Task: estimate the B3PW91 result for indium monosulfide [P-6m2, #187].
Answer: computed E_g (direct) 1.880 eV
When InS (Pnnm) is measured, the smallest direct gap is 2.44 eV (single crystal, 300 K, optical measurements).

Q: What does LDA give for a 2D form of indium monoselenide?
A: The ionization potential (IP) is 5.6 eV.

Task: estimate the PBEsol result for Zr2HfSiO8 [I-4].
Answer: m_h* (harmonic average over directions) 2.117 m0

Task: estimate the PBEsol result for Ge₃Ni₄Si [Pm, #6] (in the Pt₄SiGe₃ lattice).
Answer: density of states within about 0.2 eV of the Fermi energy 0.388 states/eV per atom

Task: estimate the PBE+D3(BJ) result for NbS₃Se₅W₃ [Cm, #8] (-1% uniaxial deformation along [001]).
Answer: lattice constant a 25.60 angstrom, length of lattice vector b 3.275 angstrom, c-axis length 5.599 angstrom, density 8.219 g/cm3, mean NN distance 2.466 angstrom and distance from sulfur to the closest atom in its first coordination shell 2.405 angstrom

Q: What does r²SCAN give for Sr2Mn2O5 [Pbam] (+1.5% biaxial strain in the (010) plane) (remark: not the ground state)?
A: The cell volume per atom is 13 Å³ per atom.
Measurements on unstrained Sr2Mn2O5 (Pbam) find a volume of 12.58 Å³/atom (diffraction).

Q: What does PBEsol give for Al₂Ga₂PSb₃ [Pm, #6] ((001) biaxial strain, ε_∥ = +2.25%, ε_⊥ = 0)?
A: The energy relative to the unstrained structure is 10.92 meV per atom and the half-trace of the in-plane stress tensor (compression negative) is 2.837 GPa.

Task: estimate the PBE0@PBE result for bismuth oxide [P-3m1, #164].
Answer: computed E_g (direct) 3.133 eV
Measurements on Bi2O3 (β, tetragonal, P-421c) find a band gap of 2.58 eV.

Task: estimate the SevenNet-0 (machine-learned potential) result for a 2D form of tantalum diselenide.
Answer: formation energy -0.8 eV/atom

Q: What does LDA give for CdPb₂CuO₄ (cadmium lead copper oxide) [P4mm, #99] (at p = 1 GPa)?
A: The computed VBM–CBM gap is 0.0 eV.

Task: estimate the PBE+U result for Sr₄VMo₂O₁₂ (strontium vanadium molybdenum oxide) [P-1, #2].
Answer: cell volume per atom 13 Å³ per atom

Task: estimate the HSE06 result for K2NiF4-type MnO₄Sr₂ (remark: not the ground state).
Answer: maximum site-projected spin moment 2.551 μB
In the lab, MnO4Sr2 (I4/mmm) shows an ordered moment of 2.42 μB (K2NiF4 type, for Mn, along c, neutron diffraction).

Q: What does PBEsol give for TiPt₃Si₄ (titanium platinum silicide) [Pm, #6] (-2.25% biaxial strain parallel to (001))?
A: The computed VBM–CBM gap is 0.0 eV.

Task: estimate the PET-OMat-S (machine-learned potential) result for VNiCu intermetallic [Imm2, #44] (+3% uniaxial deformation along [001]).
Answer: energy relative to the unstrained structure 6.819 meV per atom and applied uniaxial stress (σ > 0 for tension) 5.718 GPa

Q: What does HSE06@PBE give for As₆B₅In [Cm, #8]?
A: The computed VBM–CBM gap is 1.3 eV.

Q: What does PBE+U give for F₁₂Ni₃Sb [Im-3m, #229]?
A: The formation energy is -2.3 eV/atom.